{"formula": "V₂SnGeH₂", "sg": "Pmm2", "xc": "LDA", "remark": "doubtful: it includes the strain energy of another functional's geometry", "formation energy from the elements [eV/atom]": -0.19}
{"formula": "antiperovskite La₃InN", "xc": "MACE-MPA-0 (machine-learned potential)", "atomic volume [Å^3/atom]": 26.8, "measured": "volume 26.96 Å³/atom (diffraction)"}
{"formula": "ScAlN2", "sg": "R-3m", "xc": "PBE", "atomic volume [Å^3/atom]": 10.0}
{"formula": "ordered In₀.₅Ga₀.₅Se", "sg": "R3m", "xc": "LDA", "remark": "doubtful: the gap is so narrow that the bands may be inverted", "electron band mass [m0]": 0.06}